{"formula": "ZnIn2P2", "sg": "Cm", "xc": "r2SCAN+rVV10", "volume [Å3/atom]": 27}
{"formula": "CoVSe2", "sg": "P-4m2", "xc": "r2SCAN", "volume [Å3/atom]": 22}
{"formula": "hexagonal TiB₂", "case": "no spin", "measured": "TiB2 (AlB2 type, P6/mmm): density = 4.52 g/cm³ (X-ray density); TiB2 (P6/mmm): cohesive energy = 445 kcal/mol (derived from the formation enthalpy)", "xc": "r2SCAN", "calculated density [g/cm3]": 4.52, "cohesive energy (E_coh) [eV per atom]": 6.80, "DOS at the Fermi level [per eV per atom]": 0.12}
{"formula": "ZrTiB4", "sg": "P6/mmm", "xc": "PBE", "volume [Å3/atom]": 9}
{"formula": "cubic Al1 In3 Pd4", "sg": "#221", "xc": "r2SCAN", "volume [Å3/atom]": 19}
{"formula": "orthorhombic B1 Mo1", "sg": "#62", "measured": "B1 Mo1 (I41/amd): volume = 10.23 Å³/atom (diffraction)", "xc": "r2SCAN", "volume [Å3/atom]": 10}
{"formula": "CaPt", "sg": "P63/mmc", "xc": "PBE", "calculated density [g/cm3]": 7.91, "E_compound − E_competing phases [meV atom⁻¹]": -3, "cohesive energy (E_coh) [eV per atom]": 4.61, "DOS at the Fermi level [per eV per atom]": 0.33}
{"formula": "orthorhombic Au3 Nb4 Os2 Ta6", "sg": "#65", "xc": "r2SCAN", "volume [Å3/atom]": 17}